Calculated properties

crystal; space group; case; theory; calculated smallest direct gap [eV]; experiment
tetragonal PTO; -; +2.4% biaxial strain in the (100) plane; PBE0; 4.476; -
SnZrBa2O6; P4/mmm; -; WC; 2.615; BaZr0.5Sn0.5O3 (alloy, Pm-3m): band gap = 4.2 eV (UV-vis diffuse reflectance at room temperature)
lead selenide; -; two-dimensional crystal, +0.5% uniaxial strain in its plane, at right angles to a shortest lattice vector; rVV10; 1.206; -
Mg2STe; P4/mmm; -; HSE06@PBE; 2.048; -
Lu3AsSe3; R3m; -; rSCAN; 1.238; -
tetragonal hafnia; -; +0.8% uniaxial strain along [100]; B3LYP; 6.663; unstrained HfO2 (monoclinic, P21/c): smallest direct gap = 5.61 eV (powder, 300 K, diffuse reflectance)
niobium oxide diiodide; -; two-dimensional crystal; hybrid DFT (HSE06); 1.975; -
BiTaSc2O8; I-4; on the lattice of Sc2TaNbO8; PBE0; 4.019; -